Computed values

At the HSEsol level, Ta2Ca3O8 (space group R-3m) shows a calculated Eg (direct) of 5.558 eV.

At the rev-vdW-DF2 level, α-nitrogen (space group Pa-3) (at p = 1.5 GPa) shows a calculated Eg (direct) of 6.992 eV. As measured, N2 (Pa-3) has an optical gap of 8.5 eV (film, 6 K, VUV absorption).

At the GGA-PBEsol level, Zn2Cd3MgSe6 (space group P3m1) (+2.4% equibiaxial strain in (11-20)) shows a calculated Eg (direct) of 0.546 eV.

At the B3LYP+SOC level, HgAu2SiS2Se2 (space group C2) (lattice fixed to that of Ag2HgSiS2Se2) shows a calculated Eg (direct) of 2.503 eV.

At the r2SCANh level, PdKRbBr4 (space group Pmmm) (applied [001]–[100] shear of +2.25%) shows a calculated Eg (direct) of 2.320 eV.

At the DD-r2SCANH level, HfBaN2 (space group P4/nmm) shows a calculated Eg (direct) of 2.537 eV. When HfBaN2 (P4/nmm) is measured, the smallest direct gap is 2.18 eV (298 K, diffuse reflectance).

At the HSE03 level, HgPb3Se2Te2 (space group R-3m) shows a calculated Eg (direct) of 0.965 eV and a harmonic average of the effective mass of holes over crystal directions of 0.700 m_0.

According to optB86b-vdW, Ca3MgPBiI2 (space group Pm) has a calculated Eg (direct) of 0.546 eV.